{"compound": "fluorite-type Al2Cu", "space_group": "Fm-3m", "system": "-3% biaxial strain in the (001) plane", "method": "DFT (PBE)", "lowest ω_opt(Γ) (< 0 if imaginary) [cm⁻¹]": 250.0}
{"compound": "h-boron nitride", "space_group": "#194", "system": "uniaxially strained by -2% along [112̄0]", "method": "DFT-LDA", "calculated minimum direct energy gap [eV]": 3.476, "experiment": "BN (hexagonal (h-BN), P63/mmc): smallest direct gap 6.4 eV (film, 300 K, photocurrent spectroscopy)"}